Heusler InAg₂Tm was studied in MACE-MPA-0 (machine-learned potential), where its bulk modulus B equals 77 GPa.

3C-SiC (+1.5% strain applied along the [110] axis) was studied in GW (G0W0@PBE), where its computed minimum direct band gap equals 5.459 eV. Experimentally, unstrained SiC (cubic, F-43m) has a smallest direct gap of 6.0 eV (300 K).

rutile WO2 in P42/mnm was studied in PBEsol, where its density of states within about 0.2 eV of the Fermi energy equals 0.262 states/eV per atom.

wurtzite GaAs in P63mc (at 2 GPa) was studied in r2SCAN, where its V/N equals 22.2 A^3/atom. As measured, GaAs (F-43m) at ambient pressure has a volume of 22.59 Å³/atom (diffraction).

Mg₃SiGe₂N₆ in P31m, #157 (P31m ordering, 67% unlike pairs) was studied in PET-OMat-S (machine-learned potential), where its V/N equals 11.9 A^3/atom.

Within LDA, the Ir-Ag-Ru-Al compound IrAgRuAl₉ in P4mm, #99 is found to have a V/N of 14.5 A^3/atom.

Within SCAN, a two-dimensional crystal of CdSnSSe (at the lattice parameters of SnGeSSe) (remark: doubtful) is found to have a vacuum work function of 3.67 eV.

molybdenum niobium nitride (MoNbN) in P3m1, #156 was studied in PBE, where its density of states within about 0.2 eV of the Fermi energy equals 0.623 states/eV per atom and its mean Fermi speed equals 5.446 10⁵ m/s.

tantalum niobium carbide (Ta₃NbC₄) in Cmmm, #65 (+3% (001) biaxial strain) was studied in PBE, where its density of states within about 0.2 eV of the Fermi energy equals 0.342 states/eV per atom.

Within r²SCAN+D3(BJ), InSbSe₃ in R3m, #160 is found to have a harmonic average of the effective mass of holes over crystal directions of 0.515 mₑ.

hafnium niobium nitride (Hf₂NbN₂) in R3m, #160 was studied in SevenNet-0 (machine-learned potential), where its E_f equals -1.35 eV atom⁻¹.

Within rigid-ion Morse (force field), Ruddlesden-Popper Sr2ZrO4 in I4/mmm (at 4 GPa) is found to have a V/N of 15.4 A^3/atom.

the In-Au-Sn compound In₃AuSn in Cm, #8 was studied in PET-OMat-S (machine-learned potential) (remark: doubtful), where its modulus of rigidity (Hill average) equals 6.33 GPa, its Young's modulus (Voigt–Reuss–Hill average) equals 17.96 GPa, its isotropic Poisson ratio (VRH) equals 0.418, its longitudinal sound velocity vl (polycrystalline) equals 2.325 km s⁻¹, its isotropic aggregate VS equals 0.873 km s⁻¹ and its Debye temperature from elastic wave velocities equals 99.08 K.

A two-dimensional crystal of ScBiSeTe₂ (uniaxial strain of +2.4% parallel to the shortest primitive vector) was studied in PBEsol, where its resulting in-plane strain in the transverse direction equals -0.494 %.

Zr2Si3C5 in P3m1 was studied in PBEsol, where its harmonic average of the effective mass of holes over crystal directions equals 0.427 mₑ.

FeCu in R-3m was studied in LAK, where its magnetization M equals 1.41 μB/atom. Measurements on FeCu (alloy, Fm-3m) find a saturation moment per atom of 1.162 μB (0 K, saturation magnetization).

Within SCAN, niobium molybdenum telluride (NbMoTe₄) in P6̄m2, #187 (+3.6% (0001) biaxial strain) is found to have a computed bandgap energy of 0.00 eV.

W3Re in Pm-3n was studied in PBEsol, where its computed bandgap energy equals 0.00 eV. Experimentally, it has a band gap of 0 eV (A15, a metal, no gap).

NaAgSe in P4/nmm (-1.5% biaxial strain in the (001) plane) was studied in PBE, where its computed bandgap energy equals 0.15 eV.

Within RPBE, the Dy-Al compound DyAl₂ in Fd3̄m, #227 is found to have a magnetization M of 1.71 μB/atom. In experiments on it, the net moment is 3.32 μB/atom (give or take 0.1, extrapolated to infinite field, at 2 K, by magnetometry, on a polycrystal).

scandium indium aluminum oxide (ScIn₂AlO₆) in Cm, #8 (+1% (010) biaxial strain) was studied in LDA, where its V/N equals 11.6 A^3/atom.

Cd₄S₂SeTe in Cm, #8 was studied in PBE, where its me* equals 0.09 mₑ.

Within SCAN, the W-Zn-Al compound W₂ZnAl in P4/mmm, #123 is found to have a density of states within about 0.2 eV of the Fermi energy of 0.613 states/eV per atom and a mean Fermi speed of 5.611 10⁵ m/s.

Within PBEsol+D3, delafossite AlAgO₂ in R3̄m, #166 is found to have a bulk modulus B of 172 GPa.

hafnium tantalum carbide (Hf₂Ta₃C₅) in R3̄m, #166 (+1% strain along [11̄00], no Poisson relaxation) was studied in revTPSS, where its computed bandgap energy equals 0.00 eV.

Within AM05, CaFCl in F-43m is found to have a computed bandgap energy of 6.09 eV.

strontium gallium nitride (Sr₆GaN₅) in P6₃/mcm, #193 was studied in PBE, where its me* equals 0.29 mₑ.

AuAg3Sn4 in Pmma was studied in r²SCAN+rVV10, where its density of states within about 0.4 eV of the Fermi energy equals 0.345 states/eV per atom.

Within r2SCAN, aluminum gallium oxide (AlGaO₃) in R3c, #161 (ε_biax = +3.6% in the (0001) plane, all other strains zero) is found to have a harmonic average of the effective mass of holes over crystal directions of 1.968 mₑ, an elastic strain energy of 42.69 meV/atom and an average in-plane stress (tensile positive) of 19.46 GPa.

zirconium platinum sulfide (ZrPtS₄) in P2/m, #10 (+3% strain applied along the [001] axis) was studied in PBE+D3(BJ), where its computed minimum direct band gap equals 0.821 eV.

Within HSE06, vanadium molybdenum oxide (VMoO₅) in Amm2, #38 is found to have a maximum local spin moment of 0.689 Bohr magnetons. Experimentally, VMoO5 (P4/n) has an ordered moment of 0.41 μB (for V, 2 K, neutron powder diffraction).

Within PW91, hafnium silicide (HfSi) in Cmmm, #65 is found to have a V/N of 17.9 A^3/atom. Measurements on HfSi (Pnma) find a volume of 16.97 Å³/atom (diffraction).